Simulation summary

Na4Zr2Se3S3 (Cm) | PBEsol | harmonic mean of the directional hole effective masses 0.657 mₑ | GH 15.27 GPa | Young's modulus (Voigt–Reuss–Hill average) 40.32 GPa | isotropic Poisson ratio (VRH) 0.320 | polycrystalline P-wave velocity 3.982 km/s
Ga5PSb4 (Imm2), on the lattice of In5PSb4 | PBEsol+D3(BJ) | computed band-gap energy 0.00 eV
Sc2InAl2N5 (scandium indium aluminum nitride) (R3m) | PBEsol | bulk modulus 220 GPa
CrMnCoSi (chromium manganese cobalt silicide) (F-43m) | PBEsol (remark: doubtful) | density of electronic states g(E) within roughly 0.2 eV on either side of the Fermi level 0.303 states/eV per atom | avg. Fermi velocity vF 1.420 10⁵ m/s | spin polarisation of the electronic states near the Fermi level 66.92 % | GH 104.8 GPa | Young's modulus (Voigt–Reuss–Hill average) 271.5 GPa | elastic stiffness c11 306.8 GPa
BaMg6Al2 (P4/mmm) | PET-OMat-S (machine-learned potential) | bulk modulus 35 GPa
LaPt2Ge2 (lanthanum platinum germanide) (I4/mmm), lattice fixed to that of LaNi2Ge2 | SCAN+rVV10 | computed band-gap energy 0.00 eV; vs experiment: unstrained LaPt2Ge2 (P21/c): band gap = 0 eV (a metal, no gap)
InPS3Se (P1), -3% uniaxial strain along [001] | r²SCAN | a-axis length 5.838 Å | unit-cell parameter b 5.925 Å | c-axis lattice parameter 5.918 Å | D_calc 3.461 g/cc | nearest-neighbor distance averaged over all atoms 2.150 Å | shortest center-to-vertex distance in the S coordination polyhedron 2.043 Å
Ag2SiSe3 (Cmc21) | HSE06 | computed band-gap energy 1.57 eV
Ba-La-Pd-Au compound BaLaPd6Au4 (Immm) | MACE-MPA-0 (machine-learned potential) | GH 40.59 GPa | Young's modulus (Voigt–Reuss–Hill average) 107.5 GPa | isotropic Poisson ratio (VRH) 0.324 | polycrystalline P-wave velocity 3.694 km/s | speed of sound (shear waves, polycrystal) 1.884 km/s | θD from the mean sound velocity 229.2 K
Rb2Cu2SSe (Amm2), lattice fixed to that of Cs2Cu2SSe | r²SCAN+D3(BJ)-ATM (remark: without LO-TO splitting) | top zone-centre optical mode 395 cm^-1
In3Al2As3Bi2 (R3m) | HSE06 | computed band-gap energy 0.00 eV
YZnNS (R-3m) | HSE06+D3(BJ) | computed Eg (direct) 1.941 eV | harmonic mean of the directional hole effective masses 0.466 mₑ | GH 19.78 GPa | Young's modulus (Voigt–Reuss–Hill average) 53.57 GPa | elastic stiffness c11 130.1 GPa | elastic stiffness c12 64.37 GPa
BaSiCl5F (I4mm) | r²SCAN | ΔHf -2.05 eV atom⁻¹
wolframite-type indium vanadate (P2/c) | PBEsol | atomic volume 11.0 A^3/atom; vs experiment: InVO4 (Cmcm): volume = 13.53 Å³/atom (diffraction)
zirconium monosilicide (Fm-3m) | MS2 | computed band-gap energy 0.00 eV; vs experiment: ZrSi (B27, Pnma): band gap = 0 eV (metallic, no gap)
YHfP2 (R-3m) | PET-MAD-S 1.6 (machine-learned potential) | bulk modulus 110 GPa
Nb4Mo3Pt (Pmmm) | MACE-MPA-0 (machine-learned potential) (remark: without LO-TO splitting) | top zone-centre optical mode 239 cm^-1
tantalum diselenide (R-3m), +1.12% shear deformation between [1-100] and [11-20] | rVV10 | density of electronic states g(E) within roughly 0.2 eV on either side of the Fermi level 0.581 states/eV per atom | avg. Fermi velocity vF 4.664 10⁵ m/s | strain energy 0.450 meV/atom | tangential stress 0.542 GPa
CaCoOS (Cmc21), +4.5% shear deformation between [010] and [100] | r²SCAN | nearest-neighbor distance averaged over all atoms 2.070 Å | shortest center-to-vertex distance in the Ca coordination polyhedron 2.264 Å | longest Ca bond length in the first coordination shell 2.283 Å
YVSe4 (yttrium vanadium selenide) (I41/a) | r²SCAN | softest optical mode frequency at q = 0 (negative if unstable) 46.03 cm^-1
CsLaTl2I6 (cesium lanthanum thallium iodide) (R3) | optB88-vdW (remark: doubtful: it includes the strain energy of another functional's geometry) | ΔHf -1.49 eV atom⁻¹
Rb-Sr-Mg compound RbSrMg4 (F-43m), lattice fixed to that of BaSrMg4 | r²SCAN (remark: doubtful) | density of electronic states g(E) within roughly 0.2 eV on either side of the Fermi level 0.768 states/eV per atom
B5N4Sb (I-4) | PET-OMAD-S (machine-learned potential) | GH 215.9 GPa | Young's modulus (Voigt–Reuss–Hill average) 487.0 GPa | elastic stiffness c11 465.0 GPa | elastic stiffness c12 60.88 GPa | elastic stiffness c13 104.9 GPa | elastic stiffness c33 494.8 GPa
Fe-Co-Pt-Ni compound Fe2CoPt6Ni3 (C2/m) | PBEsol | bulk modulus 245 GPa